First-principles data

1. barium bismuth oxide (Ba₅Bi₂O₂) (P4/mmm), As atom occupying a Bi lattice site (12-fold site), 1-in-8 replacement: vdW-DF-C09 theoretical largest energy gap near the Fermi level 0.434 eV, theoretical occupied-unoccupied gap 0.434 eV
2. cadmium bismuth lead oxide (CdBi₂PbO₆) (R3): hybrid DFT (HSE06) theoretical largest energy gap near the Fermi level 3.027 eV, theoretical occupied-unoccupied gap 3.027 eV
3. Ga₂In₂S₃Te₃, Se atom occupying a S lattice site (site 1 of 3) in a sheet, 1-in-6 replacement: hybrid DFT (HSE06) theoretical largest energy gap near the Fermi level 0.839 eV, theoretical occupied-unoccupied gap 0.839 eV
4. francium potassium fluoride (FrK₂F₃) (P3̄m1): PBEsol0 theoretical largest energy gap near the Fermi level 7.840 eV, theoretical occupied-unoccupied gap 7.840 eV
5. barium strontium cadmium arsenide (BaSrCdAs₂) (Cmc2₁), Si atom occupying an As lattice site (6-fold site), 1-in-12 replacement: hybrid DFT (HSE06) theoretical largest energy gap near the Fermi level 1.057 eV, theoretical occupied-unoccupied gap 0.000 eV
6. rhombohedral aluminum carbide (R3̄m), As atom occupying a C lattice site (5-fold site), 1-in-27 replacement: hybrid DFT (HSE06) theoretical largest energy gap near the Fermi level 1.916 eV, theoretical occupied-unoccupied gap 0.000 eV [expt.: undoped Al4C3 (R-3m): band gap = 2.3 eV (single crystal, optical absorption)]
7. Ga₈PAs₇ (Cmm2), neutral antisite As on the Ga sublattice (site 4 of 4), supercell of 32 atoms: DFT-PBEsol theoretical largest energy gap near the Fermi level 0.257 eV, theoretical occupied-unoccupied gap 0.257 eV
8. potassium copper phosphide (K₂CuP) (Cmcm), neutral missing Cu atom, supercell of 32 atoms: DFT-PBEsol theoretical largest energy gap near the Fermi level 0.930 eV, theoretical occupied-unoccupied gap 0.000 eV
9. KH₈N₃ (C222₁), C atom occupying a N lattice site (3-fold site), 1-in-18 replacement: DFT (r2SCAN) theoretical largest energy gap near the Fermi level 1.492 eV, theoretical occupied-unoccupied gap 1.492 eV
10. Rb2NaMnH6 (P-3m1), neutral Mn vacancy, 60-atom cell: HISS (remark: doubtful) theoretical largest energy gap near the Fermi level 2.351 eV
11. francium beryllium selenide (Fr₂BeSe₂) (Ibam), Cu atom occupying a Be lattice site, 1-in-6 replacement: hybrid DFT (HSE06) theoretical largest energy gap near the Fermi level 1.372 eV, theoretical occupied-unoccupied gap 1.151 eV, M_tot per cell 1 Bohr magnetons, largest single-site spin moment (m_max) 0.392 Bohr magnetons
12. Tl₄Cd₈Ag₄S₁₅Cl (Cm): TM theoretical largest energy gap near the Fermi level 0.525 eV, theoretical occupied-unoccupied gap 0.000 eV